Calculated properties

At the BLYP level, In2O3 (P63/mmc) (at 2 GPa) shows an average volume per atom of 15 Å³/atom. Experiment gives In2O3 (R-3c) at ambient pressure a volume of 12.61 Å³/atom (diffraction). At the r2SCAN meta-GGA level, CsNa₂BiBr₆ (R3) (+2.4% biaxial strain in (0001), no Poisson relaxation) (remark: without LO-TO splitting) shows a top zone-centre optical mode of 161 cm⁻¹. According to PET-OMat-S (machine-learned potential), PtAuBi₃ (P2₁/m) has an average volume per atom of 27 Å³/atom. At the WC level, RuPt2Cd (P4/mmm) shows an average DOS within approximately ±0.2 eV of the Fermi level of 0.949 states/eV per atom and a mean Fermi speed of 3.321 10⁵ m/s. According to SG4, Sr4SnTe5 (I4/mmm) (+0.75% uniaxial strain along [001]) has an average volume per atom of 35 Å³/atom. According to r2SCAN meta-GGA, In2CoNiSb2 (R3m) (-1% biaxial strain in the (10-10) plane) has a lattice parameter c of 21.20 Å, a mass per unit volume of 8.418 g cm⁻³, a ⟨dNN⟩ of 2.640 Å, a shortest Co nearest-neighbour distance of 2.619 Å, a longest Co bond length in the first coordination shell of 2.685 Å and a lattice strain Δd/d0 of the (10-10) planes of 0.972 %. According to HSE06+D3(BJ), HfSSe (P3m1) has a calculated direct gap Eg,dir of 1.777 eV. At the HSE12s level, Rh3Cu2In (P4/mmm) (on the lattice of Rh3Zn2In) shows a total magnetic moment per atom of 0.4 Bohr magnetons per atom. At the HISS level, Y₆AlGaN₂ (Fm-3m) shows an average DOS within approximately ±0.4 eV of the Fermi level of 0.339 states/eV per atom, a Voigt–Reuss–Hill shear modulus of 76.96 GPa, an E_Hill of 183.0 GPa, a largest normal-mode wavenumber at the simulation cell's Brillouin-zone center of 450.0 cm⁻¹, a mixing enthalpy with respect to Pm-3m Y₃GaN and Pm-3m Y₃AlN of 0.239 meV atom⁻¹ and a Poisson's ratio (Hill) of 0.189. At the DFT-LDA level, Ca₂N₂S (C2/c) (under uniaxial strain of +1.6% in the [010] direction) shows an average DOS within approximately ±0.2 eV of the Fermi level of 0.530 states/eV per atom, an E(ε) − E(0) of 1.038 meV atom⁻¹ and a uniaxial stress σ (positive in tension) of 1.118 GPa. According to DFT (PBEsol), HfPbGe₂O₈ (P2/m) has a bulk modulus K of 198 GPa. At the DFT (PBEsol) level, Be2ScWS3O3 (P1) (remark: doubtful: a missing or small moment may come from starting with too little spin, or none) shows an average DOS within approximately ±0.2 eV of the Fermi level of 0.460 states/eV per atom. At the DFT-LDA level, Y₂ZnGeO₆ (R-3) shows a formation energy per atom of -3.0 eV per atom. According to r2SCAN+D3(BJ), In₂Ga₂Se₃Te (Cm) ((100) plane strained biaxially by -1%) (remark: without LO-TO splitting) has a top zone-centre optical mode of 285 cm⁻¹. According to DFT (PBEsol), ScIn₂N₃ (Immm) (remark: without LO-TO splitting) has a top zone-centre optical mode of 519 cm⁻¹. According to HSE06 hybrid DFT, FeRh₂In (P4/mmm) has an average DOS within approximately ±0.2 eV of the Fermi level of 0.164 states/eV per atom, a spin polarization near the Fermi level of 54.24 %, a Voigt–Reuss–Hill shear modulus of 82.67 GPa, an E_Hill of 216.3 GPa, a C11 of 278.4 GPa and a C12 of 136.5 GPa.